Simulation summary

BaSrHfZrO6 (Pmmm), +2.25% shear deformation between [001] and [010]; DFT-PBE (remark: doubtful: the cells may differ in a second way, such as a distortion that only some of them made, so their differences needn't come from the stated change); effective mass of electrons 0.48 m0
VSeTe, atomically thin sheet, uniaxially strained in-plane by +3%, normal to a shortest lattice vector; DFT-PBEsol; mean nearest-neighbour (NN) spacing 2.543 Å; z_max − z_min of the atomic positions 3.300 Å; shortest center-to-vertex distance in the V coordination polyhedron 2.466 Å; maximum first-shell bond length around vanadium 2.717 Å; in-plane lateral strain -0.920 %
Hf2Ti2CN3 (R3m); TPSS (remark: doubtful: it includes the strain energy of another functional's geometry); formation enthalpy -1.63 eV per atom
B19 TiPd (Pmma); AM05; formation enthalpy -0.55 eV per atom
CaCdBr4 (C2/m); DFT (LDA) (remark: doubtful); hole effective mass (harmonic mean over directions) 0.893 m0
ZnPbPAs (P3m1), at the lattice parameters of ZnSnPAs; hybrid DFT (HSE06); calculated VBM–CBM gap 0.00 eV
2H-CuGaO2 (P63/mmc), -1% biaxial strain in the (0001) plane; HSE06+D3(BJ)-ATM; calculated lowest direct band-gap energy E_dir 3.543 eV; vs measured: unstrained CuGaO2 (Pna21): band gap 1.47 eV (powder, diffuse reflectance absorption edge)
ErNi4Ge12 (Im-3); DFT-PBE; unit-cell parameter a 8.382 Å